* cubic perovskite strontium tin oxide: PET-OMAD-S (machine-learned potential) V/N 13.4 Å3/atom [experiment: SrSnO3 (Pnma): volume = 13.13 Å³/atom (diffraction)]
* hexagonal ordered Ta0.5Nb0.5N (space group No. 187), P-6m2 ordered phase, 25% dissimilar pairs: SevenNet-l3i5 (machine-learned potential) V/N 11.0 Å3/atom
* orthorhombic AuBiSn2O6 (space group No. 25): PBE V/N 14.5 Å3/atom
* 2H-indium monoarsenide: PET-OMAD-S (machine-learned potential) V/N 28.3 Å3/atom [experiment: InAs (F-43m): volume = 27.79 Å³/atom (diffraction)]
* orthorhombic GaB3N2As2 (space group No. 25): rVV10 V/N 14.7 Å3/atom
* orthorhombic ScCrH2 (space group No. 47), uniaxially strained by +1% along [001]: MACE-MPA-0 (machine-learned potential) V/N 10.5 Å3/atom
* monoclinic ordered W0.125Mo0.875N (space group No. 10): MACE-MPA-0 (machine-learned potential) V/N 9.9 Å3/atom
* rhombohedral InGaO3 (space group No. 161): PBE V/N 11.5 Å3/atom [experiment: InGaO3 (P63/mmc): volume = 11.42 Å³/atom (diffraction)]
* cubic Tl2AgTiF6 (space group No. 225), +1.5% biaxial strain parallel to (001): PBE V/N 18.9 Å3/atom
* tetragonal CeRu2Si2 (space group No. 139), -0.5% biaxial strain parallel to (001): PBE V/N 17.1 Å3/atom [experiment: unstrained CeRu2Si2 (I4/mmm): volume = 17.15 Å³/atom (diffraction)]
* orthorhombic HfNiGe2 (space group No. 31), uniaxially strained by +2.4% along [001]: PBEsol V/N 15.8 Å3/atom
* hexagonal titanium(II) selenide (TiSe) (space group No. 194), +2.4% biaxial strain parallel to (0001): SevenNet-l3i5 (machine-learned potential) V/N 17.7 Å3/atom [experiment: unstrained TiSe (P63/mmc): volume = 17.06 Å³/atom (diffraction)]
* Tb2CoGa12 (space group P4/nbm): PBE V/N 18.5 Å3/atom
* rhombohedral CdZn6O7 (space group No. 160): MACE-MPA-0 (machine-learned potential) V/N 13.0 Å3/atom
* fluorite-type nickel disilicide: r2SCAN+rVV10 V/N 12.9 Å3/atom [experiment: volume = 13.17 Å³/atom (diffraction)]
* trigonal Ca6Bi3Br2Cl (space group No. 157): PET-OMAD-S (machine-learned potential) V/N 35.3 Å3/atom
* SnMoSe4 (space group P2/m): r2SCAN+rVV10 V/N 23.8 Å3/atom
* B2 MgAu, pressurized to 10 GPa: AM05 V/N 15.9 Å3/atom [experiment: MgAu (Pm-3m) at ambient pressure: volume = 17.48 Å³/atom (diffraction)]
* CdZnSe2 (space group Cm): MACE-MPA-0 (machine-learned potential) V/N 26.9 Å3/atom
* B13C2 (space group R-3m): r²SCAN V/N 7.4 Å3/atom
* orthorhombic AgInSnO4 (space group No. 26): PBEsol V/N 13.0 Å3/atom
* w-BN (space group P63mc), at 8 GPa: PET-MAD-S 1.6 (machine-learned potential) V/N 5.8 Å3/atom [experiment: BN (F-43m) at ambient pressure: volume = 5.91 Å³/atom (diffraction)]
* ScB3P4 (space group R3m), at 3 GPa: PBE V/N 13.6 Å3/atom
* B2 TiCu: PBEsol V/N 14.0 Å3/atom [experiment: TiCu (P4/mmm): volume = 14.08 Å³/atom (diffraction)]